crystal; space group; theory; result; lab value
monoclinic ordered SbSn0.25Ge1.75; P2; PBEsol; "density 6.902 g/cm³; average nearest-neighbour interatomic distance 2.761 Å; cell parameter a 3.019 Å; unit-cell parameter b 23.53 Å; lattice parameter c 4.058 Å; lattice angle β of the conventional cell 111.6 deg"; -
triclinic Na2Li2B2O5; P1; PBE; "density 2.312 g/cm³; average nearest-neighbour interatomic distance 1.649 Å; cell parameter a 6.095 Å; unit-cell parameter b 6.422 Å; lattice parameter c 6.515 Å; average nearest-neighbor distance around Na (CN = 4) 2.378 Å"; -
HfGe2TiO8; I-4; r2SCAN; "density 6.987 g/cm³; average nearest-neighbour interatomic distance 1.820 Å; cell parameter a 4.776 Å; lattice parameter c 10.41 Å; average nearest-neighbor distance around Ge (CN = 4) 1.773 Å"; -
triclinic MgCd2ZnTeSe3; P1; PBEsol; "density 5.123 g/cm³; average nearest-neighbour interatomic distance 2.533 Å; cell parameter a 6.041 Å; unit-cell parameter b 6.045 Å; lattice parameter c 7.370 Å; average nearest-neighbor distance around Te (CN = 4) 2.731 Å"; -
trigonal Fe3Co3Ni2Pd; P31m; PBEsol; "density 9.342 g/cm³; average nearest-neighbour interatomic distance 2.475 Å; cell parameter a 4.339 Å; lattice parameter c 6.193 Å; average nearest-neighbor distance around Pd (CN = 12) 2.528 Å; average nearest-neighbor distance around Ni (CN = 12) 2.517 Å"; -
monoclinic Mg3ZnGe4O12; C2; PBEsol; "density 4.700 g/cm³; average nearest-neighbour interatomic distance 1.807 Å; cell parameter a 9.633 Å; unit-cell parameter b 8.952 Å; lattice parameter c 5.177 Å; lattice angle β of the conventional cell 100.7 deg"; -
monoclinic Ag5PS4ICl; Pm; PBEsol; "density 5.492 g/cm³; average nearest-neighbour interatomic distance 2.344 Å; average nearest-neighbor distance around I (CN = 5) 2.931 Å; average nearest-neighbor distance around Cl (CN = 5) 2.787 Å"; -
trigonal MnAs2O6; P-31m; PBEsol; "density 5.254 g/cm³; average nearest-neighbour interatomic distance 1.899 Å; cell parameter a 4.857 Å; lattice parameter c 4.653 Å; average nearest-neighbor distance around As (CN = 6) 1.863 Å"; a = 4.796, c = 4.692 Å (neutron powder diffraction)
Ta2NbCN2; Amm2; PBE; "density 11.63 g/cm³; average nearest-neighbour interatomic distance 2.105 Å; cell parameter a 2.929 Å; unit-cell parameter b 9.229 Å; lattice parameter c 5.226 Å; average nearest-neighbor distance around Ta (CN = 3) 2.187 Å"; -
tetragonal Ga8AlInAs10; P-4; PBEsol; "density 5.123 g/cm³; average nearest-neighbour interatomic distance 2.470 Å; cell parameter a 9.054 Å; lattice parameter c 5.728 Å; average nearest-neighbor distance around Al (CN = 4) 2.473 Å; average nearest-neighbor distance around In (CN = 4) 2.601 Å"; -
monoclinic Mg2CdC3N6; C2/m; PBEsol; "density 3.368 g/cm³; average nearest-neighbour interatomic distance 1.487 Å; cell parameter a 5.792 Å; unit-cell parameter b 10.04 Å; lattice parameter c 5.127 Å; lattice angle β of the conventional cell 111.5 deg"; -
Cs4IBr3; Pm-3m; PBEsol; "density 3.780 g/cm³; average nearest-neighbour interatomic distance 3.667 Å; cell parameter a 7.334 Å; average nearest-neighbor distance around I (CN = 6) 3.667 Å; average nearest-neighbor distance around Br (CN = 6) 3.667 Å"; -